{"formula": "Cr6Ti3Hf5", "sg": "Pm", "xc": "PBEsol", "cell volume per atom [Å3/atom]": 15.7}
{"formula": "Al3In5P4Sb4", "sg": "R3m", "case": "(0001)-plane biaxial strain: +1.6%, cell clamped out of plane", "xc": "PBEsol", "computed bandgap [eV]": 0.00}
{"formula": "HgMn4O5", "sg": "I4/m", "case": "spin-restricted", "xc": "PBEsol", "cell volume per atom [Å3/atom]": 9.4}
{"formula": "WC-type niobium nitride", "case": "[0001]–[11-20] shear strain: +3%", "observed": "unstrained NbN (phase not stated): band gap 0 eV (a metal, no gap)", "xc": "PBEsol", "computed bandgap [eV]": 0.00}
{"formula": "BeO (beryllium oxide)", "sg": "P42/mnm", "observed": "BeO (hexagonal, P63mc): refractive index 1.72 (at 589 nm)", "xc": "PBEsol", "energy at which optical absorption first reaches 10 per micrometre [eV]": 7.780, "R(589 nm) [%]": 7.507, "refractive index at a wavelength of 589 nm": 1.755, "imaginary part of the refractive index at 589 nm": 0.000, "refractive index at a wavelength of 193 nm": 1.951, "imaginary part of the refractive index at 193 nm": 0.000}
{"formula": "MnGeSe4", "sg": "P2/m", "case": "ferromagnetic (001) sheets with alternating magnetization", "xc": "r2SCAN+rVV10", "computed bandgap [eV]": 0.00}
{"formula": "SnSTe", "sg": "R-3m", "xc": "r2SCAN+rVV10", "electronic DOS in a window of about ±0.2 eV centered on the Fermi energy [states/eV per atom]": 0.257, "relative energy vs. the P2/m polymorph [meV atom⁻¹]": 50.66}
{"formula": "Sn3MoS6Se2", "sg": "Pm", "xc": "r2SCAN+rVV10", "remark": "doubtful: the average over energy may be far from the value at the Fermi level itself, and can even change the other way", "electronic DOS in a window of about ±0.4 eV centered on the Fermi energy [states/eV per atom]": 0.229}
{"formula": "zircon-type scandium vanadate", "xc": "r²SCAN", "energy at which optical absorption first reaches 10 per micrometre [eV]": 3.871, "R(589 nm) [%]": 16.91, "refractive index at a wavelength of 589 nm": 2.397, "imaginary part of the refractive index at 589 nm": 0.000, "refractive index at a wavelength of 193 nm": 2.473, "imaginary part of the refractive index at 193 nm": 1.349}
{"formula": "Ba4SrO5", "sg": "I4/m", "xc": "MACE-MPA-0 (machine-learned potential)", "formation energy per atom [eV atom⁻¹]": -2.63}
{"formula": "CoFeTi2", "sg": "P4/mmm", "xc": "SCAN", "remark": "doubtful: it includes the strain energy of another functional's geometry", "formation energy per atom [eV atom⁻¹]": -0.42}
{"formula": "Zn3InGaSe6", "sg": "R3", "xc": "PBEsol", "mh* (harmonic average over directions) [mₑ]": 0.310}
{"formula": "CuBiBaSe3", "sg": "Cmcm", "xc": "B1WC", "computed lowest direct bandgap [eV]": 2.215}
{"formula": "Hg2Pb3MgTe6", "sg": "C2", "xc": "PET-OMat-S (machine-learned potential)", "cell volume per atom [Å3/atom]": 42.2}
{"formula": "HfSnPt2S8", "sg": "C2/m", "case": "C2/m order with 33% unlike pairs", "xc": "r²SCAN", "crystallographic density Dx [g/cm³]": 5.976, "mean NN distance [Å]": 2.433, "lattice constant a [Å]": 12.69, "b-axis length [Å]": 7.179, "unit-cell edge length c [Å]": 12.18, "lattice parameter β (conventional cell) [°]": 109.1}
{"formula": "Mn3HgSe3Te", "sg": "P3m1", "case": "ferromagnetic", "xc": "HISS", "highest spin magnetic moment among all atomic sites [μ_B]": 4.658}
{"formula": "Bi2UO6", "sg": "P-3m1", "case": "+1.5% equibiaxial strain in (0001)", "xc": "PBEsol+SOC", "computed bandgap [eV]": 1.40}
{"formula": "Cu6Ag6RuCo3", "sg": "Pm", "case": "[100] axis strained uniaxially by +1%", "xc": "HSE06", "magnetization M [Bohr magnetons per atom]": 0.46}
{"formula": "Pt3SnSe8", "sg": "P-3m1", "xc": "HSE06+D3(BJ)", "remark": "doubtful: it includes the strain energy of another functional's geometry", "formation energy per atom [eV atom⁻¹]": -0.44}
{"formula": "MnC4N6 (manganese dicyanamide)", "sg": "P42/mnm", "xc": "PBEsol", "remark": "not the ground state", "electron band mass [mₑ]": 1.39}
{"formula": "MnPt", "sg": "P4/mmm", "case": "(100)-plane biaxial strain: +3%, cell clamped out of plane", "observed": "unstrained MnPt (P4/mmm): ordered moment 4.3 μB (powder, for Mn, 295 K, neutron diffraction)", "xc": "MS-PBEl", "highest spin magnetic moment among all atomic sites [μ_B]": 3.922}
{"formula": "1T-chromium disulfide", "xc": "LDA", "cell volume per atom [Å3/atom]": 15.3}
{"formula": "hexagonal hafnium diboride", "case": "+3% strain along the [0001] axis, no transverse cell relaxation", "xc": "r²SCAN", "mean NN distance [Å]": 2.055, "shortest B–neighbor distance in the first coordination shell [Å]": 1.809, "maximum first-shell bond length around boron [Å]": 1.809}
{"formula": "C10H4Cl2N2S", "sg": "P-1", "observed": "volume 13.25 Å³/atom (299 K, diffraction)", "xc": "rVV10", "cell volume per atom [Å3/atom]": 12.4}
{"formula": "Hg3MgSe4", "sg": "Pmm2", "xc": "evGW0@r2SCAN", "computed bandgap [eV]": 0.37}
{"formula": "B7Bi3As2Sb2", "sg": "R3m", "xc": "r²SCAN", "crystallographic density Dx [g/cm³]": 7.260, "mean NN distance [Å]": 2.209, "lattice constant a [Å]": 3.699, "unit-cell edge length c [Å]": 63.47, "mean distance between the bismuth site and the 4 closest atoms [Å]": 2.320}
{"formula": "Ti3Y5N8", "sg": "R-3m", "case": "[1-100] axis strained uniaxially by +1.6%", "xc": "r2SCAN+SOC", "computed bandgap [eV]": 0.00}
{"formula": "TiHfAsP", "sg": "P63mc", "xc": "HSE06", "lowest Γ-point phonon frequency excluding acoustic modes (imaginary reported as negative) [cm⁻¹]": 88.88}
{"formula": "WS2 (tungsten disulfide)", "case": "2D slab, biaxial in-plane strain ε = +0.5%", "xc": "WC", "remark": "without LO-TO splitting", "highest phonon wavenumber at q = 0 (without LO–TO splitting) [cm⁻¹]": 433}
{"formula": "Bi2PbTe2Se2", "sg": "P2/m", "case": "+3% strain along the [100] axis, no transverse cell relaxation", "xc": "r2SCAN+rVV10", "mh* (harmonic average over directions) [mₑ]": 0.332, "energy relative to the unstrained structure [meV atom⁻¹]": 5.981, "applied uniaxial stress (σ > 0 for tension) [GPa]": 1.981}
{"formula": "C10H4N2S2", "sg": "P21/c", "observed": "volume 12.86 Å³/atom (293 K, diffraction)", "xc": "r2SCAN+D4", "cell volume per atom [Å3/atom]": 12.3}
{"formula": "cubic Laves phase YCo2", "sg": "Fd-3m", "xc": "r²SCAN", "electronic DOS in a window of about ±0.2 eV centered on the Fermi energy [states/eV per atom]": 0.878, "spin polarization around the Fermi energy [%]": -69.74, "highest spin magnetic moment among all atomic sites [μ_B]": 1.319}